First-principles data

compound & space group & case & method & remark & result & lab value \\
\hline
TaP & I4$_1$md & -4.5% axial strain along [100] at fixed cross-section & DFT-r2SCAN & - & energy relative to the unstrained cell 40.73 meV/atom; uniaxial stress, positive in tension -19.04 GPa & - \\
RuNiCl$_6$ & - & free-standing 2D crystal, +1% in-plane biaxial strain & LAK & - & ionization potential 6.66 eV & - \\
MgCdHfGeO$_6$ & R3 & - & DFT-PBEsol & - & volume 11.0 Å³/atom & - \\
Ir5Co3Al8 & Amm2 & +2% biaxial strain in the (100) plane & DFT (LDA) & - & longest distance from Co to its first shell of neighbours 3.008 Å; strain normal to the (100) plane -1.641 % & - \\
A15 Nb$_3$Ge & - & - & DFT-r2SCAN & - & volume 17.0 Å³/atom & volume 17.25 Å³/atom (diffraction) \\
PdFe$_5$ & P$\bar{6}$m2 & - & DFT-PBE & doubtful & volume 11.6 Å³/atom & - \\
CsCl-type TiRu & - & +2.4% strain applied along the [110] axis & DFT-PBE & - & density of states within about 0.2 eV of the Fermi level 0.258 states/eV per atom; mean Fermi velocity 6.944 10⁵ m/s; energy relative to the unstrained cell 6.012 meV/atom; uniaxial stress, positive in tension 5.823 GPa & - \\
Zr4C3N & Pm-3m & - & DFT-PBE & doubtful: it includes the strain energy of another functional's geometry & formation energy -1.19 eV/atom & - \\
AlB$_2$As$_3$ & P$\bar{3}$m1 & - & PBE+D3 & - & density of states within about 0.4 eV of the Fermi level 0.346 states/eV per atom & - \\
Co$_2$PBr & P$\bar{6}$m2 & ε$_{biax}$ = -1.5% in the (0001) plane, all other strains zero & DFT-PBE & - & lowest optical phonon at the zone centre (negative if imaginary) 41.66 cm⁻¹ & - \\
MgMnZnN$_3$ & Cc & non-spin-polarized & optB88-vdW & doubtful & density of states within about 0.4 eV of the Fermi level 0.600 states/eV per atom & - \\
In5N4As & R3m & - & DFT (LDA) & - & volume 17.1 Å³/atom & - \\